According to rSCAN, Ti3SrBa2O9 (Amm2) (remark: doubtful: it includes the strain energy of another functional's geometry) has a formation energy per atom of -3.45 eV/atom.
At the PBE level, Zr2HfSiO8 (Pmm2) shows a theoretical bandgap of 1.76 eV.
At the r2SCAN level, α-VNaO2 (+3% biaxial strain in the (001) plane, other dimensions held) (remark: not the ground state) shows a net magnetization of 0.50 μB/atom.
According to LDA, Cu2Sc (I4/mmm) has a formation energy per atom of -0.24 eV/atom.
According to optB86b-vdW, B2 NiSi has a volume per atom of 11.3 Å3/atom. Measurements on NiSi (Pnma) find a volume of 12.15 Å³/atom (diffraction).
According to PBE, PbCdLa2 (Amm2) has a formation energy per atom of -0.45 eV/atom.
According to PBE, rock-salt ScAs (Fm-3m) has a mass per unit volume of 4.824 g/cc, an average nearest-neighbor distance ⟨dNN⟩ of 2.743 Å, a unit-cell edge length a of 5.486 Å and a ⟨dNN⟩ (Sc site, 6-fold coordination) of 2.743 Å. As measured, it has a = 5.487 Å (NaCl type).
At the LDA level, LaB6 (Pm-3m) (remark: without LO-TO splitting) shows a highest phonon wavenumber at q = 0 (without LO–TO splitting) of 1292 cm⁻¹. When LaB6 (Pm-3m) is measured, the highest zone-centre phonon is 1262 cm⁻¹ (single crystal, A1g mode, highest of the Raman-active modes, Raman scattering).
At the LDA level, Sc5GaN6 (P-6m2) (+3% uniaxial strain along [0001]) shows a hole effective mass (harmonic mean over directions) of 0.287 m₀, a total energy per atom referenced to zero strain of 10.06 meV per atom and an axial stress under uniaxial loading (tensile positive) of 8.295 GPa.
At the PET-OMAD-S (machine-learned potential) level, MoTiSeS (P3m1) (-1.5% uniaxial strain along [11-20]) shows a volume per atom of 14.9 Å3/atom.
According to LDA, GaInAsSb (Pmm2) (on the lattice of InAlAsSb) (remark: without LO-TO splitting) has a highest phonon wavenumber at q = 0 (without LO–TO splitting) of 230 cm⁻¹.
According to AM05, L12 Pt3Y (Pm-3m) has a DOS within ~0.2 eV of EF of 0.683 states/eV per atom and a mean carrier speed at the Fermi energy of 4.153 10⁵ m/s.
At the PBEsol level, Ti2TaC3 (P-3m1) shows a ρ0 × λ (∥ c) of 10.76 10⁻¹⁶ Ω m².
At the r2SCAN level, tetragonal LaC2 (I4/mmm) shows a volume per atom of 17.1 Å3/atom. Measurements on LaC2 (I4/mmm) find a volume of 16.95 Å³/atom (diffraction).
According to PBE, CaCd2 (P63/mmc) has a DOS within ~0.4 eV of EF of 0.512 states/eV per atom.
At the PBEsol level, CdCrMnO4 (C2/c) (+3.6% shear strain between [100] and [010]) shows a net magnetization of 0.00 μB/atom.
At the PBEsol level, ZrSi2O6 (C222) (at 4 GPa) shows a unit-cell edge length a of 5.129 Å, a lattice parameter b of 9.728 Å, a lattice parameter c of 5.957 Å, a mass per unit volume of 2.720 g/cc, an average nearest-neighbor distance ⟨dNN⟩ of 1.646 Å and a minimum distance from Zr to its nearest neighbors of 1.933 Å.
According to r2SCAN, AlInZn3O6 (R3m) (-3.6% uniaxial strain along [1-100]) has a total energy per atom referenced to zero strain of 7.472 meV per atom and an axial stress under uniaxial loading (tensile positive) of -5.443 GPa.
According to PBE, SiGeO4 (Cmmm) (on the lattice of TiGeO4) (remark: doubtful) has a low-frequency dielectric constant of 84.2.
At the SCAN level, La (Im-3m) (at 1 GPa) shows a DOS within ~0.2 eV of EF of 2.673 states/eV per atom and a mean carrier speed at the Fermi energy of 3.089 10⁵ m/s.
According to PBEsol, Ru2Ni (I4/mmm) has an in-plane ρλ product of 4.106 10⁻¹⁶ Ω m² and a ρ0 × λ (∥ c) of 7.343 10⁻¹⁶ Ω m².
At the PBEsol level, SrIn2 (P6/mmm) (remark: doubtful: it relaxed to a cell whose proportions differ from the given one's by over 8%) shows a formation energy per atom of -0.44 eV/atom.
At the LDA level, InGaSb2 (P3m1) (remark: doubtful) shows an elastic stiffness coefficient c44 of 17.60 GPa, a Poisson's ratio (Voigt–Reuss–Hill average) of 0.324, a hardness (Vickers, empirical estimate) of 2.989 GPa, an aggregate compressional wave velocity VP of 3.630 km s⁻¹, a transverse acoustic velocity vT in polycrystalline form of 1.852 km s⁻¹ and an elastic-constant Debye temperature TD of 197.1 K.
According to PET-MAD-S 1.6 (machine-learned potential), CsAsTe2 (P4/mbm) has an elastic stiffness coefficient c44 of 9.16 GPa and a Poisson's ratio (Voigt–Reuss–Hill average) of 0.308.